{"formula": "CoNiSi4", "sg": "R-3m", "case": "neutral nickel on the cobalt site, 24-atom cell", "xc": "DFT-LDA", "DOS within ~0.4 eV of EF [states/eV per atom]": 0.179}
{"formula": "low cristobalite (SiO2)", "case": "(001) facet, 10.7 Å film", "experimental value": "SiO2 (amorphous): ionisation energy 9.4 eV", "xc": "RPBE", "ionisation energy [eV]": 8.05}
{"formula": "wurtzite BP", "sg": "P63mc", "case": "(10-10) surface, 16.5 Å film", "xc": "rSCAN", "E_vac − E_CBM [eV]": 4.51}
{"formula": "WMoS2Se2", "sg": "P-6m2", "case": "Sb substituting for W, 1 in 4", "xc": "DFT-LDA", "remark": "doubtful: it includes the strain energy of another functional's geometry", "substitution energy [eV]": 5.00}
{"formula": "NbMoSe4", "sg": "Pmma", "xc": "PBE+D3(BJ)", "isotropic shear modulus μ (Hill approximation) [GPa]": 33.86, "aggregate Young's modulus Y (VRH) [GPa]": 84.45, "polycrystalline Poisson's ratio ν (Hill average)": 0.247}
{"formula": "zincblende AlSb (110) surface", "case": "13.2 Å film", "experimental value": "bulk AlSb (F-43m): smallest direct gap 2.27 eV (300 K)", "xc": "HSE06 hybrid DFT", "calculated direct gap Eg,dir [eV]": 1.941}
{"formula": "FeCoB2", "case": "slab cut parallel to the (010) plane, about 8 Å thick (on the ordered crystal's own axes), with Mn for the outermost Fe", "xc": "RPBE", "E_vac − EF [eV]": 4.40}
{"formula": "ordered Hf0.5Ti0.5Si (010) surface", "sg": "Pmc21", "case": "10.3 Å film", "xc": "DFT-LDA", "E_vac − EF [eV]": 3.88}
{"formula": "Pt3Ni5Ge2Si2", "sg": "P3m1", "case": "zinc on the platinum site (next to 3 Ge, 3 Ni, 3 Pt and 1 Si), 16.7% Zn", "xc": "rSCAN", "DOS within ~0.4 eV of EF [states/eV per atom]": 0.370}
{"formula": "SiGe2N4", "sg": "I-42d", "case": "neutral Si vacancy, 28-atom cell, from the pure elements", "xc": "DFT-LDA", "remark": "doubtful: it includes the strain energy of another functional's geometry", "ΔEf [eV]": 11.17}
{"formula": "Cu2O", "sg": "Pn-3m", "case": "(111) surface, 7.3 Å film", "xc": "DFT (PBEsol)", "surface energy σ [J/m2]": 0.93}
{"formula": "ilmenite-type ZnSnO3", "experimental value": "a = 5.284, c = 14.091 Å (powder, X-ray diffraction)", "xc": "DFT (PBEsol)", "cell length a [Å]": 5.315, "unit-cell parameter c [Å]": 14.04}
{"formula": "ZrPtSi2", "sg": "Pmc21", "xc": "DFT (PBEsol)", "V/N [Å³ per atom]": 16.2}
{"formula": "zinc-blende GaP", "sg": "F-43m", "case": "(110) surface, 9.6 Å film", "xc": "DFT (PBEsol)", "avg. NN distance rNN [Å]": 2.334, "film thickness measured between the outermost atomic centers [Å]": 8.096, "minimum nearest-neighbour distance [Å]": 2.316}
{"formula": "SrTiO3", "sg": "Pm", "experimental value": "SrTiO3 (Pm-3m): band gap 3.2 eV (powder, photoelectrochemical photocurrent spectrum)", "xc": "DFT (PBEsol)", "calculated maximum gap around the Fermi energy [eV]": 1.862, "calculated E_gap (HOMO-LUMO) [eV]": 1.862}
{"formula": "monoclinic InSe", "sg": "C2/m", "case": "sheet, 4 layers", "experimental value": "InSe (gamma, layered, R3m): optical gap 1.69 eV (few layers, 3 layers, 300 K, photoluminescence)", "xc": "DFT-LDA", "calculated band gap [eV]": 1.10}
{"formula": "HgZn2SeTe2 (11-20) surface", "sg": "P3m1", "case": "8.6 Å film", "xc": "DFT (PBEsol)", "E_vac − E_CBM [eV]": 3.95}
{"formula": "MoCoB", "sg": "P-62m", "xc": "DFT (PBEsol)", "net magnetization [μB per atom]": 0.06}
{"formula": "awaruite (Ni3Fe)", "case": "(111) facet, 4.1 Å film", "xc": "DFT (PBE)", "DOS spin polarization near EF [%]": -66.59, "largest atomic spin magnetic moment [μ_B]": 2.929}
{"formula": "orthorhombic RuB2 (100) surface", "case": "5.7 Å film", "xc": "r2SCAN meta-GGA", "surface energy σ [J/m2]": 2.67}
{"formula": "ordered YBiSe1.5Te1.5", "sg": "P1", "case": "chlorine on the selenium site (site 1 of 3), 1 in 9", "xc": "DFT-LDA", "remark": "doubtful", "net spin magnetic moment per cell [μ_B]": 0.282, "largest atomic spin magnetic moment [μ_B]": 0.066}
{"formula": "Mg2TiSiO6", "sg": "Cm", "case": "neutral missing oxygen atom (next to 1 Si), 30-atom cell", "xc": "HSE06 hybrid DFT", "calculated E_gap (HOMO-LUMO) [eV]": 1.923}
{"formula": "La2Sb", "sg": "I4/mmm", "xc": "DFT (PBEsol)", "DOS within ~0.4 eV of EF [states/eV per atom]": 1.168}
{"formula": "Zn2SSe", "sg": "P3m1", "case": "Al substituting for Zn (site 1 of 6), 4.17% Al", "xc": "DFT (PBE)", "cell length a [Å]": 3.970, "unit-cell parameter c [Å]": 19.41, "mean dopant–neighbour distance over the 4 closest atoms [Å]": 2.439, "relative change in volume per atom [%]": 0.976}